Calculated properties

LDA run on ReSeO6 [P6/mmm], at 4.5 GPa finished: volume = 14 Å³/atom
PBEsol run on TaSbO₅ [I4mm], external pressure of 6 GPa finished: volume = 18 Å³/atom
PBE run on Co3NiSi8 [I4/mmm] finished: volume = 13 Å³/atom
PET-OMat-S (machine-learned potential) run on HfSi₂ [Fddd] finished: volume = 16 Å³/atom; vs measured: HfSi2 (Cmcm): volume 16.23 Å³/atom (diffraction)
rigid-ion Morse (force field) run on Mg₅ZnO₆ [C2/m] finished: volume = 9 Å³/atom
PET-MAD-S 1.6 (machine-learned potential) run on CdBiO₂Cl [Cmcm] finished: volume = 18 Å³/atom; vs measured: CdBiO2Cl (P21/m): volume 18.65 Å³/atom (293 K, diffraction)
PBE run on MoCrO₄ [Cmmm] (remark: doubtful: the cell's symmetry or starting geometry may have kept it from a lower structure) finished: volume = 11 Å³/atom
LDA run on Li₂Au [I4/mcm] finished: volume = 17 Å³/atom
revPBE+D3(BJ) run on ordered In₀.₂Ga₀.₈Sb [I4̄m2] finished: volume = 30 Å³/atom
PBEsol run on Ag₃In₄Sn [Pm] finished: volume = 22 Å³/atom
r2SCAN run on LaInSb [I41md], at 2 GPa finished: volume = 30 Å³/atom
rVV10 run on Zn₃GeO₄ [R3m] finished: volume = 13 Å³/atom
r2SCAN run on AlPb₂NbO₆ [Pmm2] finished: volume = 12 Å³/atom
PBEsol run on BaPd₂PAs [P4/mmm] finished: volume = 21 Å³/atom
PBEsol run on NiCu₂ [Fm3̄m] finished: volume = 13 Å³/atom
SevenNet-l3i5+D3(BJ) (machine-learned potential) run on ordered Hf₀.₂₅Zr₀.₇₅O₂ [I4̄2m] finished: volume = 11 Å³/atom
LDA run on ordered In₀.₅Al₀.₅P₀.₅As₀.₅ [P3m1] finished: volume = 23 Å³/atom
PBE run on ordered ZnS₀.₅Se₀.₅ [P4̄m2], -0.75% biaxial strain parallel to (110) finished: volume = 22 Å³/atom
PBEsol run on WMo6C7 [P-6m2], -0.8% biaxial strain in the (11-20) plane finished: volume = 10 Å³/atom
PBEsol run on ordered In₀.₄Ga₀.₄Al₀.₂As [Cm], ε_[001] = +0.5%, uniaxial finished: volume = 25 Å³/atom
LAK run on Ti [Fm3̄m] finished: volume = 18 Å³/atom; vs measured: Ti (P63/mmc): volume 17.64 Å³/atom (diffraction)
EAM (force field) run on WAg [Cmmm], external pressure of 5 GPa finished: volume = 17 Å³/atom
MACE-MPA-0 (machine-learned potential) run on LiInO₂ [P6₃/mmc], external pressure of 4 GPa finished: volume = 13 Å³/atom
MACE-MPA-0 (machine-learned potential) run on gamma-TeO₂ [P2₁2₁2₁], -0.75% biaxial strain parallel to (001) finished: volume = 17 Å³/atom; vs measured: unstrained TeO2 (P212121): volume 15.23 Å³/atom (diffraction)